ZrLu2O5 [Cmcm] by HSE06 -> mean atomic volume 15.0 Å³/atom
Ge3TeS2 [P3m1] by rev-vdW-DF2 -> net spin moment 0.00 μB/atom
ordered Hg0.4Cd0.4Zn0.2Se [I-4m2] by r²SCAN+rVV10 -> net spin moment 0.00 μB/atom
Ta2Se [P-3m1], (0001) slab by vdW-DF-cx -> surface formation energy 0.23 J/m^2
Cu4KS3 [P4/mmm] by r2SCAN -> formation energy -0.52 eV/atom
high-temperature hexagonal barium aluminate by HSE06 -> theoretical electronic band gap 5.61 eV [experiment: BaAl2O4 (P63): optical gap = 6.5 eV (roughly, at 10 K, by ultraviolet excitation spectroscopy, on a powder)]
Rh3ScB [Pm-3m], (100) slab by r2SCAN -> adsorption energy of CO calculated with the r²SCAN functional -2.281 eV
ordered K0.5Na1.5Al2S3 [C2/m] by HSE06 -> theoretical direct gap E_g^dir 3.30 eV
LaPt3Zn2 [P6/mmm], neutral Pt vacancy by r²SCAN with the RPA's correction -> RPA-corrected E_f(V_Pt) 2.25 eV
ilmenite CdTiO3 [R-3] by r²SCAN, averaged at 300 K, over all directions -> avg. m_h* 2.07 m0
AgAsO3 [P-1] by r2SCAN -> formation energy -0.93 eV/atom
Sn2NaS3 [Immm], (103) slab by RPBE (remark: relaxed again to a volume 8% larger than its try's) -> DFT-RPBE CO adsorption energy -0.08 eV
PtCd7Hg8O16 [C2/m] by r2SCAN -> mean atomic volume 15.5 Å³/atom
Ca3MgFe2(CO3)6 [P-1] by r²SCAN+U -> largest local moment 3.49 μB, saturation magnetization 0.00 T, energy gain of the FM state over the most stable alternative spin configuration -2 meV per magnetic atom
HgGeTe [Pnma] by HSE06 -> theoretical electronic band gap 0.00 eV
VBiSr2O6 [Cmc21] by r2SCAN -> D_calc 5.33 g/cm³, decomposition energy (negative if stable) -2 meV per atom, cohesive energy (E_coh) 5.42 eV/atom